PBEsol gives La4FeCuCo2Ge8 (space group Cm) (-3% biaxial strain in the (001) plane) a volume of 18.3 Å³ per atom. SG4 predicts that SrLaZn2Si2 (space group P-3m1) (+1.5% biaxial strain in the (0001) plane) has a volume of 22.8 Å³ per atom. PBEsol0 predicts that Rb2PdH6 (space group Fm-3m) (-0.5% biaxial strain parallel to (001)) has a volume of 16.6 Å³ per atom. PBEsol gives Fe3CoNi4 (space group P4/mmm) a volume of 10.7 Å³ per atom. PBEsol predicts that Mg2Zr2Mn (space group I4/mmm) (-3% axial strain in the [110] direction) has a volume of 19.9 Å³ per atom. r2SCAN gives KAcCl4 (space group P4/mmm) a volume of 30.6 Å³ per atom. r2SCAN+D3(BJ) gives 4Hc-tantalum diselenide (space group P63mc) (+1% biaxial strain parallel to (0001)) a volume of 22.4 Å³ per atom. When unstrained TaSe2 (P63mc) is measured, the volume is 21.75 Å³/atom (diffraction). HSE12+SOC gives Ta5V3N6 (space group C2/m) a volume of 10.7 Å³ per atom. r2SCAN predicts that MgGa2Te4 (space group P-42m) has a volume of 32.5 Å³ per atom. MACE-MPA-0 (machine-learned potential) predicts that K5AuAs2 (space group R-3m) has a volume of 32.3 Å³ per atom. Measurements on K5AuAs2 (P63/mmc) find a volume of 34.15 Å³/atom (diffraction). MEAM (force field) predicts that 4H-elemental silver (space group P63/mmc) (-1% axial strain in the [11-20] direction) has a volume of 16.8 Å³ per atom. When unstrained Ag (P63/mmc) is measured, the volume is 18.04 Å³/atom (diffraction). LDA predicts that V2W4C3N3 (space group P3m1) has a volume of 9.6 Å³ per atom. EAM (force field) predicts that PdNi4 (space group C2/m) has a volume of 11.8 Å³ per atom. PET-OMat-S (machine-learned potential) predicts that Au2In3Sb2 (space group Fmm2) (at 4 GPa) has a volume of 22.8 Å³ per atom. r2SCAN predicts that Ru4CoNi3 (space group Imm2) (at 5 GPa) has a volume of 12.0 Å³ per atom. SevenNet-l3i5 (machine-learned potential) predicts that La2Pt3ZnSn4 (space group P-4m2) has a volume of 23.3 Å³ per atom. rMS-RPBEl predicts that rock-salt SnSe (space group Fm-3m) has a volume of 27.4 Å³ per atom. When it is measured, the volume is 27.27 Å³/atom (diffraction). LDA gives CS2 (space group P42/mnm) (at 0.5 GPa) a volume of 21.5 Å³ per atom. PBEsol gives TlVF8 (space group Amm2) (+1% axial strain in the [001] direction) a volume of 13.5 Å³ per atom. PBEsol gives Cu4In4Se7S (space group Imm2) (-2.4% axial strain in the [010] direction) a volume of 23.5 Å³ per atom. r2SCAN predicts that Mo3Ru2Ni (space group P-6m2) has a volume of 14.1 Å³ per atom. r2SCAN+D3(BJ) gives C40 TiSi2 (space group P6222) a volume of 13.7 Å³ per atom. Experimentally, TiSi2 (Fddd) has a volume of 14.14 Å³/atom (diffraction). r2SCAN predicts that Y4AsSb2Se (space group Imma) (Imma-ordered, unlike-pair fraction 62%) has a volume of 27.1 Å³ per atom. LDA predicts that Tl4Bi3Sb (space group I4/mmm) has a volume of 28.5 Å³ per atom. LDA gives aluminium arsenate (space group C2221) a volume of 14.2 Å³ per atom. As measured, AlAsO4 (P3121) has a volume of 13.68 Å³/atom (diffraction). r2SCAN+D4 predicts that C30H36Br2N2O4 (space group P-1) has a volume of 9.3 Å³ per atom. Measurements on it find a volume of 9.52 Å³/atom (153 K, diffraction). PBEsol predicts that Cd2Hg3S5 (space group R3m) has a volume of 25.2 Å³ per atom. r2SCAN predicts that Mg3IrO6 (space group R-3) (+1% biaxial strain parallel to (0001)) has a volume of 10.9 Å³ per atom. rigid-ion Morse (force field) predicts that tribarium silicate (space group I4/mcm) has a volume of 17.0 Å³ per atom. When Ba3SiO5 (I4/mcm) is measured, the volume is 16.62 Å³/atom (diffraction). MACE-MPA-0 (machine-learned potential) predicts that HfNi6Ge6 (space group P6/mmm) (-1.5% biaxial strain parallel to (0001)) has a volume of 13.4 Å³ per atom. PBEsol predicts that Zr5BSn3 (space group P63/mcm) (+0.5% uniaxial strain along [1-100]) has a volume of 19.9 Å³ per atom. r2SCAN gives silver orthoarsenate (space group P-43n) a volume of 14.5 Å³ per atom. Measurements on it find a volume of 14.31 Å³/atom (diffraction).